Simulation summary

MACE-MPA-0 (machine-learned potential) run on LaMgBiSb (P4/nmm) (remark: without LO-TO splitting) finished: highest zone-center phonon = 217 cm-1
DFT-PBEsol run on Cd3Mg4S4Se3 (R3m), +1.2% isotropic strain within the (11-20) plane finished: calculated band gap = 1.09 eV
DFT-PBEsol run on NdFeNi4 (P-6m2), at 4 GPa (remark: doubtful) finished: density of states within about 0.2 eV of the Fermi level = 3.114 states/eV per atom, spin polarisation near the Fermi level = 50.65 %
revPBE run on Y6SiC2Pb (P4/mmm) finished: calculated band gap = 0.00 eV
HSE06@PBE run on paraelectric SbSI finished: calculated smallest direct gap = 2.428 eV [lab value: smallest direct gap = 1.88 eV (paraelectric, along c, 298 K, E parallel to c, absorption edge)]
DFT-HSE06 run on scandium aluminum carbide ScAl3C3 (P63/mmc) finished: calculated band gap = 0.76 eV
DFT-r2SCAN run on GeSiO4 (Imm2) finished: formation energy = -2.35 eV/atom
DFT-HSE06 run on Cs2LiSbCl6 (P4/mmm) finished: calculated smallest direct gap = 0.614 eV
TPSS run on PtNiAl3 (P3m1), at 16 GPa finished: density of states within about 0.2 eV of the Fermi level = 0.200 states/eV per atom
DFT-r2SCAN run on indium gallium aluminum nitride InGaAlN3 (P3m1), +2.25% isotropic strain within the (0001) plane finished: electron effective mass = 0.18 m_e
GFN1-xTB (tight binding) run on wurtzite BN, biaxially strained by +1.5% in the (0001) plane, cell otherwise fixed (remark: without LO-TO splitting) finished: highest zone-center phonon = 1016 cm-1 [lab value: unstrained BN (hexagonal layered (h-BN), P63/mmc): highest zone-centre phonon = 1365 cm⁻¹ (powder, Raman spectroscopy)]
r²SCAN+rVV10 run on NiSbS3 (C2/m) finished: density of states within about 0.2 eV of the Fermi level = 0.418 states/eV per atom
DFT-PBEsol run on ZnGaPS (R3m), -1.5% biaxial strain in the (0001) plane, other dimensions held finished: mean distance to the nearest neighbour = 2.311 Å, shortest distance from S to its first shell of neighbours = 2.325 Å, longest distance from S to its first shell of neighbours = 2.329 Å
optB88-vdW run on Li5AgO2S (P4/mmm), +0.75% uniaxial strain along [100] finished: energy relative to the unstrained cell = 0.194 meV/atom, uniaxial stress, positive in tension = 0.609 GPa
DFT-r2SCAN run on tetragonal CsReO4 (I41/amd) finished: electron effective mass = 2.66 m_e
DFT (LDA) run on SnSi3C4 (P-43m), -3.6% axial strain along [111] at fixed cross-section finished: static dielectric constant = 11.3
DFT-PBEsol run on tantalum zirconium nitride Ta3Zr2N5 (R-3m) (remark: doubtful: it includes the strain energy of another functional's geometry) finished: formation energy = -1.69 eV/atom
DFT-PBE run on intermetallic FeSn2 (P4/mmm) finished: lowest optical phonon at the zone centre (negative if imaginary) = 70.96 cm⁻¹
GLLB-SC run on zirconium bromide ZrBr4 (P2/c), in the unit cell of ZrCl4 finished: hole mass (harmonic mean over directions) = 0.774 m_e
PBE0@PBE run on ZnSnO3 (C2/m), +1.6% biaxial strain in the (100) plane finished: calculated band gap = 3.05 eV [lab value: ZnSnO3 (phase not stated): band gap = 3.5 eV (1e+20 carriers per cm³)]
DFT-PBE run on MnP-type WP (Pnma), +0.5% uniaxial strain along [100] finished: longest distance from W to its first shell of neighbours = 2.558 Å, mean transverse strain = -0.140 %
DFT-PBE run on calcium silver indium oxide Ca2AgInO4 (P4/mmm) finished: volume = 17.5 Å³/atom
DFT-r2SCAN run on Mo3WS8 (Imm2), +1.5% uniaxial strain along [001] finished: calculated band gap = 0.89 eV
DFT-PBEsol run on Y2InGaO6 (P-6m2), +0.5% biaxial strain in the (10-10) plane finished: volume = 13.2 Å³/atom
DFT (LDA) run on In3P2As (P63mc) finished: shear modulus (Hill average) = 31.42 GPa, Young's modulus (Hill average) = 81.51 GPa, energy relative to the P3m1 order with 33% unlike pairs = 0.043 meV/atom, Poisson's ratio (Hill average) = 0.297, Vickers hardness (empirical estimate) = 4.745 GPa
vdW-DF-cx run on magnesium zinc oxide MgZn2O3 (Imm2), under 5 GPa finished: volume = 11.7 Å³/atom
PBE+D3(BJ) run on VSSe (P63mc) finished: density = 5.109 g/cm³, mean distance to the nearest neighbour = 2.376 Å, lattice constant a = 3.208 Å, lattice constant c = 11.81 Å, mean distance from the V site to its 6 nearest neighbours = 2.401 Å
PET-OMAD-S (machine-learned potential) run on intermetallic CaMg14W (P-6m2) finished: formation energy = 0.17 eV/atom
GW (G0W0@PBE) run on zinc tin oxide ZnSnO2 (I4mm) finished: calculated smallest direct gap = 2.063 eV
SevenNet-0 (machine-learned potential) run on tungsten molybdenum nitride WMoN2 (P-3m1), -2% isotropic strain within the (11-20) plane finished: volume = 10.1 Å³/atom
DFT-PBEsol run on strontium zirconium titanium oxide Sr4ZrTi3O12 (Pmmm), under 2 GPa finished: lattice constant a = 3.962 Å, lattice constant b = 5.564 Å, lattice constant c = 11.13 Å, density = 5.258 g/cm³, mean distance to the nearest neighbour = 2.096 Å, shortest distance from Ti to its first shell of neighbours = 1.918 Å
BLYP run on wurtzite GaAs (P63mc) finished: shear modulus (Hill average) = 36.33 GPa, Young's modulus (Hill average) = 87.99 GPa, energy relative to the zinc blende structure = 13.63 meV/atom [lab value: GaAs (F-43m): Young's modulus = 119 GPa (single crystal); GaAs (zincblende, F-43m): shear modulus = 48.8 GPa (isotropic polycrystal average)]